Computed values

[PBEsol] ZnLi7 (P-6m2, hexagonal): cell volume per atom = 17.6 Å3/atom
[PBEsol] cubic antiperovskite Ca3NSb, under uniaxial strain of -1.6% in the [001] direction: cell volume per atom = 21.9 Å3/atom [expt.: unstrained Ca3NSb (Pm-3m): volume = 22.87 Å³/atom (diffraction)]
[SevenNet-0 (machine-learned potential)] V2C (P-3m1, trigonal): cell volume per atom = 11.0 Å3/atom [expt.: V2C (Pbcn): volume = 10.99 Å³/atom (diffraction)]
[PBE] NaCl-type ScAs: cell volume per atom = 20.6 Å3/atom [expt.: volume = 20.39 Å³/atom (diffraction)]
[rigid-ion Morse (force field)] MgZn2O3 (P3m1): cell volume per atom = 11.8 Å3/atom
[RPBE] GeC (R-3m), -1.2% uniaxial strain along [0001]: cell volume per atom = 12.7 Å3/atom
[LDA] sphalerite (ZnS), under biaxial strain of +2.4% in the (001) plane: cell volume per atom = 19.0 Å3/atom [expt.: unstrained ZnS (F-43m): volume = 19.78 Å³/atom (diffraction)]
[SevenNet-0 (machine-learned potential)] PtRuZrSi2 (I-4m2, tetragonal): cell volume per atom = 15.9 Å3/atom
[PW91] Ti2AlC MAX phase (P63/mmc): cell volume per atom = 14.0 Å3/atom
[rSCAN] zinc-blende ZnSe (F-43m, cubic), under biaxial strain of -1.6% in the (001) plane: cell volume per atom = 22.2 Å3/atom [expt.: unstrained ZnSe (F-43m): volume = 22.76 Å³/atom (diffraction)]
[SevenNet-l3i5 (machine-learned potential)] TiTa3C4 (Cmmm, orthorhombic): cell volume per atom = 11.0 Å3/atom
[PBE] AlAg (P3m1, trigonal): cell volume per atom = 17.2 Å3/atom [expt.: AlAg (R-3m): volume = 17.18 Å³/atom (diffraction)]
[PBEsol] rock-salt SrSe, under biaxial strain of -3.6% in the (001) plane: cell volume per atom = 28.0 Å3/atom [expt.: unstrained SrSe (Fm-3m): volume = 30.23 Å³/atom (diffraction)]
[LDA] CSi3 (R3m, rhombohedral): cell volume per atom = 13.9 Å3/atom
[PBEsol] MoTiN2 (P63/mmc, hexagonal): cell volume per atom = 9.6 Å3/atom
[MS2] AlBN2 (R3m, rhombohedral), under biaxial strain of +3% in the (0001) plane: cell volume per atom = 8.5 Å3/atom
[optB88-vdW] BiAgS2 (R-3m, rhombohedral): cell volume per atom = 23.1 Å3/atom [expt.: BiAgS2 (P-3m1): volume = 22.79 Å³/atom (diffraction)]
[PBEsol] PtCdF6 (R-3, rhombohedral): cell volume per atom = 13.9 Å3/atom [expt.: volume = 13.82 Å³/atom (diffraction)]
[r2SCAN] rock-salt ZrC (Fm-3m, cubic), under biaxial strain of +2.25% in the (001) plane: cell volume per atom = 13.5 Å3/atom [expt.: unstrained ZrC (Fm-3m): volume = 12.98 Å³/atom (298 K, diffraction)]
[rSCAN] half-Heusler NiTiGe: cell volume per atom = 14.7 Å3/atom
[LDA] SrAg2Ge2 (I4/mmm): cell volume per atom = 20.1 Å3/atom [expt.: volume = 21.49 Å³/atom (diffraction)]
[PBE] CuAl (P3m1, trigonal): cell volume per atom = 14.0 Å3/atom [expt.: CuAl (C2/m): volume = 14.03 Å³/atom (diffraction)]
[PBEsol] hexagonal close-packed La, at 2 GPa: cell volume per atom = 32.0 Å3/atom [expt.: La (Fm-3m) at ambient pressure: volume = 37.13 Å³/atom (diffraction)]
[r2SCAN] CdTi2 (I4/mmm, tetragonal), under biaxial strain of +1.6% in the (001) plane: cell volume per atom = 18.5 Å3/atom [expt.: unstrained CdTi2 (I4/mmm): volume = 18.36 Å³/atom (diffraction)]
[PBEsol] TiTaW2 (P4/mmm): cell volume per atom = 16.1 Å3/atom
[LDA] w-BN (P63mc, hexagonal): cell volume per atom = 5.8 Å3/atom [expt.: BN (F-43m): volume = 5.91 Å³/atom (diffraction)]
[PBEsol] TaAlBa2O6 (Fm-3m, cubic): cell volume per atom = 12.5 Å3/atom
[PBEsol] MgZnSe2 (P3m1), -1% biaxial strain in the (0001) plane: cell volume per atom = 24.0 Å3/atom
[PBEsol] O3-NaCoO2 (R-3m): cell volume per atom = 9.3 Å3/atom
[LDA] γ-AlTi, at 10 GPa: cell volume per atom = 14.2 Å3/atom
[PET-OMAD-S+D3(BJ) (machine-learned potential)] zinc-blende GaAs: cell volume per atom = 22.0 Å3/atom [expt.: volume = 22.59 Å³/atom (diffraction)]
[PBEsol] half-Heusler LiInGe (F-43m): cell volume per atom = 20.7 Å3/atom